## Y$_2$MnCo$_3$ in P6$_3$/mmc
r²SCAN results
density: 6.90 g cm⁻³
E$_{coh}$ per atom: 4.35 eV/atom
total DOS at the Fermi energy: 0.71 per eV per atom

## GaCr(BO3)2 in R-3
r2SCAN+U results
volume per atom: 8.6 Å^3/atom

## KGeO(PO4) in Pna21
HSEsol results
calculated energy band gap: 5.87 eV

## iron oxyfluoride (FeOF) in Cm
r2SCAN+U results
formation energy: -2.11 eV/atom

## MgS2O7 in P-1
r²SCAN results
formation energy: -1.78 eV/atom

## FeSiTi in P$\bar{6}$2m
r²SCAN results
largest local moment: 2.00 μ_B
saturation magnetic polarisation J$_s$: 0.00 T
unsigned degree of spin polarisation at E$_F$: 0.0 %
energy change from FM to the most stable non-FM ordering: -117 meV per magnetic atom

## BrHTh in R$\bar{3}$m
r2SCAN+rVV10 results
density: 8.07 g cm⁻³
formation energy ΔE$_{cp}$ relative to the most competing phases: 22 meV atom⁻¹
E$_{coh}$ per atom: 4.51 eV/atom
total DOS at the Fermi energy: 0.36 per eV per atom

## As$_3$NaZn$_4$ in R$\bar{3}$m
r2SCAN+rVV10 results
density: 5.33 g cm⁻³
E$_{coh}$ per atom: 2.47 eV/atom

## GeHg$_2$Se$_4$ in I$\bar{4}$
r²SCAN results
calculated minimum direct band gap: 0.81 eV
measured: optical gap = 1.17 eV (at an unstated temperature, by diffuse reflectance)

## chromium nitride (CrN) in P6$_3$/mmc
PBE results
volume per atom: 8.2 Å^3/atom
measured: CrN (Fm-3m): volume = 8.92 Å³/atom (diffraction)

## beta-MgPd3 in Pm-3m, compare: elements
PBEsol results
volume calculated with the PBEsol functional: 14.90 Å^3/atom
formation energy calculated with the PBEsol functional: -0.459 eV/atom

## As$_3$K$_7$ in Amm2
HSE06 results
volume per atom: 36.3 Å^3/atom